Crystal & Space group & System & Functional & Remark & Result & measured \\
\hline
PtSTe & P3m1 & bismuth-on-tellurium substitution (BiTe), sublattice concentration 1/9 & PBEsol & - & energy of substitution -0.04 eV & - \\
vulcanite (CuTe) & Pmmn & sheet, 3 layers & PBE+D3(BJ) & - & vacuum work function 4.34 eV & - \\
PdNi3Si4 & Pm & neutral Si-on-Ni antisite (site 3 of 3), 32-atom cell, from the pure elements & PBEsol & - & energy of formation 2.58 eV & - \\
2H-AlN (10$\bar{1}$0) & - & 10.8 Å slab & LDA & doubtful: it includes the strain energy of another functional's geometry & surface energy 2.38 J/m^2 & - \\
CrO3 & Ama2 & Ta substituting for Cr, 12.5% Ta & r²SCAN+D3(BJ) & - & M$_{tot}$ per cell 1.001 Bohr magnetons; largest local spin magnetic moment μ$_{spin}$ 0.614 Bohr magnetons & - \\
TaV2Nb3N6 & P-62m & (10-10) surface, 4.3 Å film & PBE & - & computed E$_{gap}$ 0.00 eV & - \\
ordered Cs$_{0.6}$K$_{0.4}$Cl (1 1 0) & P4/mmm & 5.7 Å slab & BLYP & doubtful & computed minimum vertical band gap 4.761 eV & - \\
Ir$_{3}$RhAs$_{4}$I$_{4}$ & - & ultrathin sheet & MACE-MPA-0 (machine-learned potential) & - & E$_{form}$ -0.02 eV/atom & - \\
CdGa2S4 & Ama2 & - & PBEsol & - & hole conductivity effective mass (directional harmonic mean) 0.488 mₑ & CdGa2S4 (I-4): hole mass 0.59 m_e (single crystal, 10 K, analysis of measured exciton spectra) \\
SnS$_{2}$ (1 1 0) & I$\bar{4}$2d & 15.2 Å slab & rVV10 & - & E$_{vac}$ − E$_{VBM}$ 6.65 eV & SnS2 (P-3m1): ionisation energy 6.44 eV (single crystal, 300 K, slight surface contamination, possible band bending, XPS) \\
LiH & Fm$\bar{3}$m & neutral hydrogen-site vacancy (VH), 54 atoms per supercell & r2SCAN & - & M$_{tot}$ per cell 1 Bohr magnetons; largest local spin magnetic moment μ$_{spin}$ 0.014 Bohr magnetons & - \\
TaTiC$_{2}$ (1 1 0) & P4/mmm & 6.6 Å slab & revPBE & - & vacuum work function 3.32 eV & - \\
ordered Sc$_{0.5}$Al$_{0.5}$N & - & slab cut parallel to the (11$\bar{2}$0) plane, slab thickness ca. 8 Å, Miller indices {110} in the underlying cubic lattice, In substitution at the outermost Al positions & PBE & - & E$_{vac}$ − E$_{VBM}$ 3.62 eV & - \\
TiPtPd2Si4 & Pm & neutral Pd-on-Ti antisite, 32-atom cell, from the pure elements & PBE & doubtful: it includes the strain energy of another functional's geometry & energy of formation 1.30 eV & - \\
hexagonal-diamond Ge (0001) & - & H-passivated thin film, t = 6.7 Å & PBE & - & E$_{vac}$ − E$_{VBM}$ 4.56 eV & - \\
Si$_{3}$As$_{3}$N & P6$_{3}$/m & - & PBEsol & - & single-crystal elastic constant C33 114.6 GPa; single-crystal elastic constant C44 35.45 GPa; Poisson's ratio (Voigt–Reuss–Hill average) 0.304; longitudinal sound speed in the polycrystalline material 5.488 km/s; transverse wave speed c$_{T}$ in a polycrystalline solid 2.910 km/s; θ$_{D}$^el 356.0 K & - \\
gamma-MoC & P-6m2 & neutral Mo vacancy, 36-atom cell, Mo-rich & r2SCAN & - & energy of formation 6.05 eV & - \\
AgCu$_{2}$AuSn$_{2}$ (1 0 0) & I4mm & 4.1 Å slab & PBEsol & - & vacuum work function 4.33 eV & - \\
wurtzite GaAs (10$\bar{1}$0) & - & 10.3 Å slab & HSE06@PBE & - & electron affinity χ 3.55 eV & GaAs (F-43m): electron affinity 4.07 eV (300 K) \\
ordered InP$_{0.5}$As$_{0.5}$ & I$\bar{4}$2d & - & PET-OMat-S+D3(BJ) (machine-learned potential) & - & volume per atom 27.0 Å^3/atom & - \\
YPtIn & P31m & neutral platinum-site vacancy (VPt) (next to 6 In and 3 Y), 27-atom supercell, elemental reference states & MACE-MPA-0 (machine-learned potential) & - & energy of formation 2.06 eV & - \\
trigonal Te (0001) & - & 13.9 Å slab & PET-OMat-S (machine-learned potential) & - & surface energy 0.40 J/m^2 & - \\
In$_{2}$Ga$_{2}$AlSb$_{5}$ & R3m & - & r2SCAN & - & lattice parameter along the a axis 4.465 angstrom; cell length c 54.77 angstrom & - \\
Hf$_{2}$TiSnS$_{8}$ & Cm & ultrathin sheet, 1 layer thick & PBE+D3(BJ) & - & electron affinity χ 5.68 eV & - \\